Simulation summary

We ran vdW-DF-cx on Rb2CuCl4 (space group Cmce) and found that its calculated least direct gap is 0.35 eV.
When Li2SO4·H2O (space group P21) is calculated with vdW-DF-cx, the volume is 10.5 Å³/atom. Experimentally, it has a volume of 10.33 Å³/atom (diffraction).
When CeWO4Cl (space group Pc) (based on the r²SCAN + U crystal structure) is calculated with PBE0, the calculated band gap is 3.68 eV.
When PbHfO3 (space group Pbam) is calculated with PBE0, the isotropic shear modulus is 78.0 GPa, the isotropic Young's modulus is 195 GPa, the isotropic Poisson's ratio is 0.248, the elastic constant C11 is 190 GPa, the elastic constant C12 is 79.3 GPa and the elastic constant C13 is 59.8 GPa.
When Th2S3 (space group Pnma) is calculated with HSEsol, the magnetic moment is 0.00 μB/atom.
We ran vdW-DF3-opt2 on NaBH4 (space group P42/nmc) and found that its volume is 8.8 Å³/atom.
When A15 V3Ga (space group Pm-3n) is calculated with vdW-DF3-opt2, the volume is 13.4 Å³/atom.
When chalcopyrite copper indium telluride is calculated with vdW-DF2, the bulk modulus is 33 GPa. In the lab, it shows a bulk modulus of 45.4 GPa (chalcopyrite).